Zr₂GeSiO₈ (I4̄), neutral Zr-site vacancy (site 2 of 2), 24-atom simulation cell / GGA-PBEsol / average outward displacement of the defect's nearest neighbors: 0.204 Å / greatest distance moved by any host atom: 0.479 Å
In₂O₃ (C2/m) / GGA-PBEsol / closest atom–atom distance: 2.063 Å
CrB-type NiB, (001) face, 6.0 Å thin film / LDA / average DOS within approximately ±0.2 eV of the Fermi level: 0.343 states/eV per atom
Fe₃NiB₂ (Fmm2), (110) face, 7.2 Å thin film / LDA / work function Φ: 4.58 eV
GeP, neutral Ge-site vacancy (site 2 of 3) in a sheet, 36-atom host supercell, Ge-rich regime / SevenNet-0 (machine-learned potential) / formation enthalpy: 2.51 eV
LiAsSe₂ (C2/m), (110) face, 16.2 Å thin film / GGA-PBEsol (remark: doubtful: the cells may differ in a second way, such as a distortion that only some of them made, so their differences needn't come from the stated change) / average nearest-neighbour interatomic distance: 2.449 Å / closest atom–atom distance: 2.326 Å
ZrOSe (P2₁3), (001) face, 5.8 Å thin film / GGA-PBEsol / E_vac − E_CBM: 3.45 eV
ordered In₀.₅Ga₀.₅Sb (P3m1), (112̄0) face, 6.7 Å thin film / GGA-PBE (remark: doubtful: it includes the strain energy of another functional's geometry) / γ_surf: 0.32 J/m²
vacancy-ordered double perovskite Cs₂SnCl₆ (Fm3̄m), (111) face, 6.0 Å thin film / GGA-PBEsol / average nearest-neighbour interatomic distance: 2.691 Å / film thickness (nucleus to nucleus): 2.816 Å / closest atom–atom distance: 2.454 Å
KAlGeO₄ (P31c) / MS2 / calculated maximum gap around the Fermi energy: 4.243 eV / calculated energy gap between occupied and unoccupied states: 4.243 eV
thenardite (Na₂SO₄), (001) face, 12.3 Å thin film / HSE06@PBE / E_vac − E_CBM: 1.75 eV
MgCdZnO₃ (P3m1), (112̄0) face, 9.4 Å thin film / HSE06@PBE / calculated lowest direct bandgap: 2.203 eV
FeTi (Pm-3m) / EAM (force field) / volume per atom: 14.1 Å^3/atom [lab value: volume = 13.18 Å³/atom (diffraction)]
Zr₃S₂Se₂Te₂ (C2) / r2SCAN+D3(BJ) / ρ: 5.097 g/cm³ / average nearest-neighbour interatomic distance: 2.659 Å / unit cell dimension a: 6.608 Å / cell length b: 11.44 Å / c-axis length: 6.484 Å / cell angle beta (conventional cell): 93.31 degrees
ordered Al₀.₂₅In₀.₇₅P (P4̄3m) / GGA-PBE / S-wave velocity of the polycrystalline material: 2.899 km/s / Debye temperature from elastic constants: 329.7 K
Ge, (111) face, 13.3 Å thick hydrogen-passivated film / r²SCAN / E_vac − E_VBM: 4.60 eV